Simulation summary

With r2SCAN meta-GGA, we obtain for Mo$_{4}$Ir$_{5}$Ge in Amm2 a volume of 14.8 Å³ per atom. Calculations on V$_{3}$Te$_{2}$Se in Cmcm with r²SCAN+rVV10 yield a volume of 21.1 Å³ per atom. With r2SCAN meta-GGA, we obtain for BiVO4 in C2/c a volume of 12.3 Å³ per atom. When BiVO4 (Pbcn) is measured, the volume is 13.51 Å³/atom (diffraction). Calculations on Bi2Ti4O11 in C2/c with r²SCAN+U+rVV10 yield a volume of 12.2 Å³ per atom. Experiment gives it a volume of 12.20 Å³/atom (diffraction). Calculations on TlGeSe$_{3}$ in Cc with r2SCAN meta-GGA yield a volume of 30.8 Å³ per atom. With DFT (PBEsol), we obtain for Fe$_{3}$CuAl$_{2}$ in Amm2 a volume of 11.7 Å³ per atom. With r²SCAN+rVV10, we obtain for AlMoO$_{3}$(PO$_{4}$) in P2$_{1}$ a volume of 13.7 Å³ per atom. With r2SCAN meta-GGA, we obtain for Nb2Cr4C3 in P4/nmm a volume of 11.8 Å³ per atom. Calculations on Sr$_{5}$P$_{3}$ in R-3m with r2SCAN meta-GGA yield a volume of 31.3 Å³ per atom. With r2SCAN meta-GGA, we obtain for Sc$_{2}$Mn$_{5}$ in Cm a volume of 16.8 Å³ per atom. Calculations on Sn$_{2}$Sb$_{2}$O$_{5}$ in C222$_{1}$ with r²SCAN+rVV10 yield a volume of 15.9 Å³ per atom. With r²SCAN+rVV10, we obtain for ordered LiGa$_{0.5}$Al$_{0.5}$Te$_{2}$ in I-4 a volume of 29.6 Å³ per atom. With r2SCAN meta-GGA, we obtain for In$_{2}$WN$_{4}$ in Imma a volume of 13.1 Å³ per atom. Calculations on KMn3O6 in Cmcm with r²SCAN+U+rVV10 yield a volume of 13.9 Å³ per atom. With r2SCAN meta-GGA, we obtain for SnAs$_{4}$ in I4$_{1}$/a a volume of 24.9 Å³ per atom. With r2SCAN meta-GGA, we obtain for ScNb$_{2}$Pd in P4/nmm a volume of 18.0 Å³ per atom. With r2SCAN meta-GGA, we obtain for Ge$_{3}$WN$_{4}$ in P6$_{3}$/mmc a volume of 14.7 Å³ per atom. Calculations on Rb2Li10Ca7B48F12 in P4/mmm with r²SCAN+rVV10 yield a volume of 10.0 Å³ per atom. With r²SCAN+rVV10, we obtain for NbSeO4 in P-1 a volume of 14.9 Å³ per atom. Calculations on CaCuZnMnSe4 in R3m with r2SCAN meta-GGA yield a volume of 23.5 Å³ per atom. With r2SCAN meta-GGA, we obtain for TaWC$_{2}$ in P6$_{3}$/mmc a volume of 10.7 Å³ per atom. With r²SCAN+rVV10, we obtain for HgNbSe$_{3}$ in P4/nmm a volume of 24.4 Å³ per atom. Calculations on yttrium orthoferrite in R3c with r2SCAN meta-GGA yield a volume of 11.6 Å³ per atom. In the lab, YFeO3 (Pnma) shows a volume of 11.19 Å³/atom (diffraction). With r²SCAN+U+rVV10, we obtain for NiW2O7 in Pnma a volume of 11.3 Å³ per atom.